First-principles data

Q: What does r2SCAN give for As₄HgLi₄Mg₃ (space group No. 215)?
A: The calculated energy band gap is 1.1 eV.

Q: What does r2SCAN give for La₂MgO₄ (space group No. 138)?
A: The calculated energy band gap is 3.6 eV.

Task: estimate the HSE06 result for LiBe(SO4)F (space group C2221).
Answer: calculated energy band gap 8.6 eV

Q: What does HSE06 give for xenotime-type O₄PSc?
A: The calculated energy band gap is 6.7 eV.
Measurements on O4PSc (I41/amd) find an optical gap of 7.5 eV (powder, exciton peak in VUV luminescence excitation spectrum).